Formula	Space group	System	Functional	Remark	Result	lab value
orthorhombic BiSF	Pnma, orthorhombic	2D sheet, 3 layers	HISS+SOC	-	calculated band-gap energy 2.44 eV	-
orthorhombic Ga3Fe5	Cmmm, orthorhombic	-	PBEsol	-	DOS near E_F (about ±0.4 eV) 0.865 states/eV per atom; DOS spin polarization near E_F -55.80 %; largest local spin magnetic moment μ_spin 2.068 μB	-
YAuOSe	Cmme	S substituting for O, 1 in 8	PBEsol	-	energy of substitution 4.50 eV	-
Rb2AgPS4	P-1	neutral S vacancy (site 2 of 4), 32-atom cell	r²SCAN	-	largest displacement of a host atom 0.848 Å	-
Cd3Hg3S2Te4	Pm	-	HSE06	-	calculated largest E_g near the Fermi energy 0.321 eV; calculated E_gap (HOMO-LUMO) 0.321 eV	-
trigonal Nb2Ba3NaO9	P-3m1, trigonal	N dopant on an O site (N_O) (next to 2 Nb), 1 in 18	SevenNet-l3i5 (machine-learned potential)	-	energy of substitution 4.69 eV	-
rhombohedral BiLi2CsBr6	R-3, rhombohedral	-	r²SCAN	-	calculated smallest direct gap 3.865 eV	-
monoclinic Al3Zn6Au2AgLa12	C2, monoclinic	-	PET-OMAD-S (machine-learned potential)	doubtful: this method may have relaxed the cell to another structure than the given one	highest phonon frequency at q = 0 for the cell used in the calculation 218.2 cm⁻¹; formation energy referenced to the C2/m phases of La4AgZn2Al and La4AuZn2Al 0.035 meV/atom	-
Cu2ZnSnS4	I-4	Pd substituting for Zn, 1 in 4	LDA	doubtful: the moment doesn't fit the electron count, so bands are partly filled on this k-mesh	total spin moment per cell 0.517 μB; largest local spin magnetic moment μ_spin 0.139 μB	-
SrCu2GeSe4	Ama2	Ga substituting for Ge, 1 in 4	SG4	-	energy of substitution -0.42 eV	-
NbAgRb2S4	-	(010) thin film, about 14 Å thick, with Te for the outermost S	HSE06	-	electron affinity (EA) 3.30 eV	-
hexagonal CuMg2Ca2P3	P63/mmc, hexagonal	neutral Ca on the Mg site (Ca_Mg), 48-atom cell, from the pure elements	PBEsol	-	ΔE_f 0.17 eV	-
tetragonal Zr3HfN4	P4/mmm, tetragonal	-	r2SCAN+SOC	doubtful: it includes the strain energy of another functional's geometry	E_form -1.92 eV/atom	-
rhombohedral InTi2S	R-3m, rhombohedral	Hf dopant on a Ti site (Hf_Ti), 1 in 14	r²SCAN	-	lattice parameter along the a axis 3.413 Å; c 21.37 Å; average distance from the impurity site to the 3 nearest atoms 2.479 Å; volumetric strain based on volume per atom 1.015 %	-
monoclinic SnVHf10Sb4	C2, monoclinic	-	rev-vdW-DF2	-	DOS near E_F (about ±0.4 eV) 0.809 states/eV per atom	-
monoclinic LaCN2F (110) surface	P21/m, monoclinic	6.3 Å film	HSE06	doubtful: the cells may differ in a second way, such as a distortion that only some of them made, so their differences needn't come from the stated change	calculated smallest direct gap 4.931 eV	-
monoclinic Hg2SO4	P2/c, monoclinic	-	MACE-MPA-0+D3(BJ) (machine-learned potential)	-	average volume per atom 17.3 Å^3/atom	volume 16.59 Å³/atom (295 K, diffraction)
Na2MnZrSe4	P2/m	neutral Zr interstitial, 32-atom cell, from the pure elements	PET-OMat-S (machine-learned potential)	not the ground state	ΔE_f -0.78 eV	-
orthorhombic GaMg2SbN4	Pmn21, orthorhombic	Pb dopant on a Ga site (Pb_Ga), 1 in 4	PBEsol	-	energy of substitution 3.42 eV	-
Cd5S2Se3	Cm	-	HSE06	-	calculated band-gap energy 1.70 eV	-
hexagonal SrLiP	P-6m2, hexagonal	Lu dopant on a Sr site (Lu_Sr), 1 in 8	PBEsol	doubtful	total spin moment per cell 0.197 μB; largest local spin magnetic moment μ_spin 0.043 μB	-
CdAg2P2S6	-	neutral P on the S site (P_S) in a sheet, 33-atom cell, from the pure elements	r2SCAN+D4	-	ΔE_f 2.07 eV	-
cubic ZnNiCoZr	F-43m, cubic	neutral Zr vacancy (V_Zr), 32-atom cell	PBEsol+DMFT	-	largest long-lived d-shell local moment in the paramagnetic state 0.382 μB; instantaneous d-shell moment (maximum over sites) 1.468 μB	-
rhombohedral NbZr2HfN4 (11-20) surface	R-3m, rhombohedral	8.0 Å film	r2SCAN+SOC	-	workfunction 3.25 eV	-
monoclinic InSc2Y3N6	C2/m, monoclinic	La dopant on an Y site (La_Y) (site 1 of 2), 1 in 9	r²SCAN	-	lattice parameter along the a axis 10.63 Å; cell parameter along the b axis 4.789 Å; c 6.734 Å; average distance from the impurity site to the 6 nearest atoms 2.467 Å; volumetric strain based on volume per atom 2.002 %	-
β-V2O5	-	Pb dopant on a vanadium site (Pb_V) (4-fold site), 1 in 8	r2SCAN+rVV10	-	total spin moment per cell 1 μB; largest local spin magnetic moment μ_spin 0.680 μB	-
Ag3Ni3TeO8	C2/m	neutral O vacancy (next to 2 Ni and 1 Te), 30-atom cell	HSE06	doubtful: the average over energy may be far from the value at the Fermi level itself, and can even change the other way	DOS spin polarization near E_F 93.35 %	-
Ge4SeSTe2	-	2D sheet	rMS-RPBEl	doubtful: it includes the strain energy of another functional's geometry	mixing energy relative to isostructural Ge2SeTe and Ge2STe sheets -0.961 meV/atom	-
orthorhombic Al5Zn2Sr (010) surface	Immm, orthorhombic	14.6 Å film	r²SCAN	-	mean nearest-neighbour distance 2.639 Å; film thickness t from the outermost nuclear positions 13.54 Å; smallest interatomic separation 2.511 Å	-
tetragonal InIr2Ti2	P4/mbm, tetragonal	neutral Ti on the In site (Ti_In), 30-atom cell, from the pure elements	r²SCAN	-	ΔE_f -0.08 eV	-
hexagonal RuMoNbC	P-6m2, hexagonal	Ta dopant on a Nb site (Ta_Nb), 1 in 8	HSE06	-	energy of substitution -0.14 eV	-
tetragonal Ga2CuHf2	P4/mbm, tetragonal	-	BEEF-vdW	-	calculated band-gap energy 0.00 eV	-